Simulation summary

| Crystal | Symmetry | System | Method | Remark | Result | experiment |
|---|---|---|---|---|---|---|
| Hf2CSe | P6_3/mmc | neutral Se-on-C antisite defect, 32-atom cell, μ_i = μ_i(pure element) | AM05 | doubtful: it includes the strain energy of another functional's geometry | ΔE_f 1.8 eV | - |
| WOBr2I2 | C2/m | - | optB86b-vdW | - | density of states within about 0.4 eV of the Fermi energy 0.299 states/eV per atom | - |
| NiSi | Pmmn | - | SevenNet-0 (machine-learned potential) | doubtful: it relaxed to a cell whose proportions differ from the given one's by over 8% | stiffness matrix element C44 52.55 GPa; Poisson's ratio (Voigt–Reuss–Hill average) 0.412; polycrystalline longitudinal elastic wave velocity v_l 5.874 km/s; polycrystalline transverse sound velocity 2.276 km/s; Debye temperature from elastic constants 338.6 K | NiSi (Pnma): Debye temperature 497 K (single crystal, calorimetric, T^3 term of the low-temperature specific heat) |
| Sc3Zn4Si2 | P31m | Ge substituting for Si, 1 in 6 | rev-vdW-DF2 | doubtful: it includes the strain energy of another functional's geometry | substitution energy -0.1 eV | - |
| Hf6CuAs2 | P31m | neutral Hf-site vacancy (11-fold site), supercell of 27 atoms | HLE17 | - | density of states within about 0.4 eV of the Fermi energy 0.904 states/eV per atom | - |
| Ta2Al | I4/mcm | (1 0 1) face, 5.9 Å thick film | DFT (PBEsol) | - | specific surface energy 2.5 J m⁻² | - |
| Hf3Si2 | P4/mbm | Nb replacing Hf (6-fold site), 8.33% Nb-doped | HISS | - | density of states within about 0.4 eV of the Fermi energy 0.427 states/eV per atom | - |
| Ba3MgTaNbO9 | P3m1 | neutral Ba vacancy (site 1 of 3), 30-atom cell, from the pure elements | DFT (r2SCAN) | - | ΔE_f 10.0 eV | - |
| Rh2NiGa3 | P4/mmm | (1 1 0) face, 8.5 Å thick film | DFT (PBEsol) | - | workfunction 4.8 eV | - |
| Ti2PtNi2 | - | thin film exposing the (100) face, ~10 Å thick, indexed on the ordered crystal's axes, outermost Ni replaced by Co | DFT (r2SCAN) | - | workfunction 4.0 eV | - |
| Hf3NbCN2 | Imm2 | - | DFT (r2SCAN) | - | volume per atom 13 Å^3/atom | - |
| ordered Ta3W0.5Mo0.5 | I4/mmm | (1 0 0) face, 9.1 Å thick film | DFT (r2SCAN) | - | workfunction 4.8 eV | - |